Calculated properties

compound & symmetry & system & theory & remark & result & experiment \\
\hline
orthorhombic V2O5 & Pmmn, #59 & under biaxial strain of -1.5% in the (100) plane & DFT (PBE) & - & volume 13.0 Å³/atom & unstrained V2O5 (Pmmn): volume = 12.91 Å³/atom (diffraction) \\
MgCuPCl & Pmm2 & - & DFT (PBE) & - & density of states within about 0.2 eV of the Fermi level 0.259 states/eV per atom; mean Fermi velocity 4.445 10⁵ m/s & - \\
Pb2Sb2O5 & P-3m1, #164 & - & rev-vdW-DF2 & - & energy of formation -1.06 eV/atom & - \\
HfSi5N8 & I-4, #82 & - & MACE-MPA-0 (machine-learned potential) & - & lowest optical phonon at the zone centre (negative if imaginary) 45.49 cm⁻¹ & - \\
CuCoS2 & R-3m & - & DFT (PBE) & doubtful: it includes the strain energy of another functional's geometry & energy of formation -0.30 eV/atom & - \\
ScCrB4 & Pmmm, #47 & - & optB88-vdW & - & net moment 0.19 μB/atom & - \\
MoRu & P-6m2, #187 & under biaxial strain of -1.2% in the (0001) plane & DFT (PBE) & - & volume 14.6 Å³/atom & - \\
FeCo2Ni2 & I4/mmm, #139 & - & TPSS & - & net moment 1.45 μB/atom & - \\